First-principles data

At the r²SCAN+rVV10 level, PbKO₃ (Pm3̄m) shows a volume per atom of 15 Å³/atom.
According to r2SCAN, ZrSi₂ (P4₂/nmc) has a volume per atom of 17 Å³/atom. Measurements on ZrSi2 (Cmcm) find a volume of 16.71 Å³/atom (diffraction).
According to r²SCAN+rVV10, Hg3SeS2 (Pnma) has a volume per atom of 27 Å³/atom.
According to r2SCAN, Al₆Sr (P4/mmm) has a volume per atom of 22 Å³/atom.
At the r²SCAN+rVV10 level, ZnCdHg₂Te₄ (I4̄2m) shows a volume per atom of 33 Å³/atom.
According to vdW-DF-cx, TlLiS (R3̄m) has a volume per atom of 23 Å³/atom.
At the r²SCAN+U level, delafossite CuYO₂ (R3̄m) shows a volume per atom of 15 Å³/atom.
According to r²SCANh, Nb₄NaK₃O₈F₈ (P2₁/m) has a volume per atom of 15 Å³/atom.
According to r2SCAN, BaSr2BiF4 (P4mm) has a volume per atom of 22 Å³/atom.
At the r²SCAN+U level, CoFe₃P₄O₁₆ (Pm) shows a volume per atom of 11 Å³/atom.
At the r²SCANh level, Ga₄GeTe₄ (I4̄) shows a volume per atom of 29 Å³/atom.
At the PBEsol level, BeCu (P4/nmm) shows a volume per atom of 10 Å³/atom. Measurements on BeCu (Pm-3m) find a volume of 9.82 Å³/atom (diffraction).